Simulation summary

spinel cadmium aluminum sulfide (space group Fd$\bar{3}$m) | GGA-PBEsol (remark: without LO-TO splitting) | maximum zone-center phonon frequency (no LO-TO splitting): 432 1/cm; vs experimental value: CdAl2S4 (I-4): highest zone-centre phonon = 449 cm⁻¹ (single crystal, Raman scattering)